First-principles data

Cu$_{3}$S [No. 63] / HSE06 (remark: doubtful: it relaxed to a cell whose proportions differ from the given one's by over 8%) / volume per atom: 13.9 Å³ per atom
MgS (magnesium monosulfide) [No. 136] / PBEsol / volume per atom: 23.5 Å³ per atom [measured: MgS (Fm-3m): volume 17.61 Å³/atom (diffraction)]
GaInP$_{2}$ [No. 12] / PBEsol / volume per atom: 18.4 Å³ per atom
CaK$_{2}$IBr$_{3}$ [No. 8], +2% strain applied along the [010] axis / MS0 / volume per atom: 36.1 Å³ per atom
Zn$_{3}$CdS$_{2}$Te$_{2}$ [No. 160] / LDA / volume per atom: 24.2 Å³ per atom
YAl$_{2}$ (yttrium dialuminide) [No. 191], +1% (0001) biaxial strain / r2SCAN / volume per atom: 21.2 Å³ per atom
Mg2AsP7 [P1], +1% biaxial strain in the (001) plane / HSE06 / volume per atom: 20.4 Å³ per atom
B3NP2 [Imm2], +3.6% uniaxial strain along [001] / PET-OMAD-S (machine-learned potential) / volume per atom: 9.7 Å³ per atom
CaMnSi2O6 [R-3], -1% uniaxial strain along [11-20] / PBEsol / volume per atom: 12.4 Å³ per atom [measured: unstrained CaMnSi2O6 (C2/c): volume 11.48 Å³/atom (diffraction)]
GdCuO2 [R-3m] / MACE-MPA-0 (machine-learned potential) / volume per atom: 16.4 Å³ per atom
ZnCd$_{5}$Se$_{3}$Te$_{3}$ [No. 156] / PBEsol / volume per atom: 30.0 Å³ per atom
GaInSSe [No. 160], -3% (0001) biaxial strain / vdW-DF-cx / volume per atom: 24.8 Å³ per atom